Computed values

According to DFT-r2SCAN, the V-Fe compound VFe (space group No. 123) (remark: doubtful) has an atomic volume of 12.7 Å3/atom. Measurements on VFe (Pm-3m) find a volume of 12.32 Å³/atom (diffraction). At the DFT-r2SCAN level, the U-Sn compound USn (space group No. 221) shows a formation energy of -0.19 eV per atom. According to TASK, geikielite (MgTiO3) (space group R-3) (-4.5% uniaxial strain along [0001]) has a calculated bandgap energy of 4.44 eV. Experimentally, unstrained MgTiO3 (R-3) has a band gap of 3.7 eV (298 K). According to r2SCAN+rVV10, ordered Bi2S0.5Se0.5Te2 (space group No. 160) (+2% [11-20] uniaxial strain, lateral dimensions fixed) has a nearest-neighbor distance averaged over all atoms of 3.027 angstrom, a shortest S–neighbor distance in the first coordination shell of 3.015 angstrom and a maximum distance from S to its first-shell neighbors of 3.046 angstrom. At the DFT-r2SCAN level, thortveitite-type magnesium pyroarsenate (-1% [010] uniaxial strain) shows an E_onset (α = 10 μm⁻¹) of 5.472 eV, an optical reflectance for 589 nm light of 7.750 %, an index of refraction n for 589 nm light of 1.772, a k at 589 nm of 0.000, an index of refraction n for 193 nm light of 1.975 and a k at 193 nm of 0.417. According to DFT-PBEsol, SrPbCr2O8 (strontium lead chromium oxide) (space group No. 119) has a hole conductivity effective mass (directional harmonic mean) of 1.848 m0, a modulus of rigidity (Hill average) of 18.72 GPa, a Young's modulus E in the Hill approximation of 51.23 GPa, a single-crystal elastic constant C11 of 111.1 GPa and a single-crystal elastic constant C12 of 18.30 GPa. According to SevenNet-0 (machine-learned potential), ZrNi2Ge (zirconium nickel germanide) (space group No. 194) (+0.8% (0001) biaxial strain) has a strain energy of 1.363 meV/atom and an average in-plane stress (tensile positive) of 1.841 GPa. According to DFT-PBEsol, Au2AlBO4 (space group I-4) has a mean density of states in a window of roughly ±0.2 eV centred on EF of 0.438 states/eV per atom. At the DFT-PBEsol level, the Nb-Zn-In compound Nb3ZnIn2 (space group No. 123) (P = 6 GPa) (remark: doubtful) shows a mean density of states in a window of roughly ±0.2 eV centred on EF of 0.408 states/eV per atom. At the HISS level, In2PbC (space group P63/mmc) (remark: without LO-TO splitting) shows a maximum zone-center phonon frequency (no LO-TO splitting) of 377 cm^-1. At the rVV10 level, C2H4P4 (space group No. 9) shows an atomic volume of 16.2 Å3/atom. According to DFT-r2SCAN, wurtzite gallium arsenide (-1.5% (11-20) biaxial strain) has an atomic volume of 22.3 Å3/atom. When unstrained GaAs (F-43m) is measured, the volume is 22.59 Å³/atom (diffraction). At the DFT-PBEsol level, the Mo-Co compound MoCo7 (space group No. 187) shows a bulk modulus of 260 GPa. At the DFT-r2SCAN level, Ba2TiRuO6 (barium titanium ruthenium oxide) (space group No. 123) shows a unit-cell edge length a of 3.979 angstrom, a c of 8.038 angstrom, a calculated density of 6.781 g/cm³ and a nearest-neighbor distance averaged over all atoms of 2.150 angstrom. According to MACE-MPA-0 (machine-learned potential), PbZnSe2 (space group Pmc21) (remark: doubtful: the cell is unstable against strain in DFT) has a modulus of rigidity (Hill average) of 6.02 GPa, a Young's modulus E in the Hill approximation of 16.52 GPa, an isotropic Poisson ratio (VRH) of 0.371, a vL (polycrystal) of 2.260 km/s, a speed of sound (shear waves, polycrystal) of 1.022 km/s and a Debye temperature derived from elastic moduli of 109.2 K. According to PET-OMAD-S+D3(BJ) (machine-learned potential), C18H10S4 (space group No. 2) (P = 8 GPa) has an atomic volume of 8.7 Å3/atom. At the r2SCAN+rVV10 level, D03 trimanganese silicide shows a formation energy of -0.13 eV per atom. Measurements on Mn3Si (Fm-3m) find a formation enthalpy of -114 kJ/mol, or -0.295 eV/atom (298 K). According to SevenNet-0 (machine-learned potential), the Pt-Ag-Cu compound PtAg3Cu4 (space group No. 25) (+1.5% (010) biaxial strain) has an atomic volume of 14.8 Å3/atom. At the r2SCAN+D3(BJ) level, YHI2 (space group P63/mmc) shows a me* of 0.77 m0. At the optB86b-vdW level, NbMoSeTe3 (space group No. 156) (in the unit cell of MoVSeTe3) shows a calculated bandgap energy of 0.00 eV. According to MACE-MPA-0 (machine-learned potential), the Fe-Co-Ni compound FeCoNi4 (space group No. 47) has a bulk modulus of 202 GPa. According to DFT-PBEsol, the V-Au compound VAu3 (space group No. 221) (parallel spin configuration) has a net magnetic moment μ of 0.85 μ_B/atom. At the vdW-DF-cx level, NaS (space group Cmce) (+1.5% shear strain between [100] and [010]) shows a hole conductivity effective mass (directional harmonic mean) of 1.543 m0. According to DFT-PBEsol, NdBiSbO4Br (space group I4/mmm) has a mean density of states in a window of roughly ±0.4 eV centred on EF of 0.612 states/eV per atom, a DOS spin polarization near EF of 96.84 % and a maximum spin magnetic moment on a single atom of 2.797 μB. At the vdW-DF2 level, Hf3V4N7 (hafnium vanadium nitride) (space group No. 12) (remark: doubtful: it includes the strain energy of another functional's geometry) shows a formation energy of -1.25 eV per atom. At the DFT-PBEsol level, ordered Mg0.5Cd0.5S (space group No. 8) shows an atomic volume of 23.6 Å3/atom. At the PBEsol+SOC level, the W-Co compound WCo6 (space group No. 139) (remark: doubtful) shows a mean density of states in a window of roughly ±0.2 eV centred on EF of 1.185 states/eV per atom. According to WC, Ag7Ni2 (space group Fmmm) (remark: doubtful: it includes the strain energy of another functional's geometry) has an energy per atom referenced to the I4/mmm structure of 20.37 meV/atom. At the DFT-HSE06 level, Ta5CN4 (space group No. 166) (P = 1.5 GPa) shows a mean density of states in a window of roughly ±0.2 eV centred on EF of 0.318 states/eV per atom. According to evGW0@PBEsol, GaBrF (space group No. 2) has a calculated bandgap energy of 4.73 eV. At the PBEsol+DMFT level, VHf2Pt2S10 (vanadium hafnium platinum sulfide) (space group No. 164) shows a maximum dynamically screened moment of a d shell in the paramagnetic state of 1.133 μB, a maximum short-time (τ = 0) d-shell moment of 2.006 μB and a quasiparticle mass enhancement 1/Z of 1.963. At the DFT-HSE06 level, ordered Hg0.5Zn0.5S0.5Se0.5 (space group No. 160) shows an atomic volume of 24.5 Å3/atom.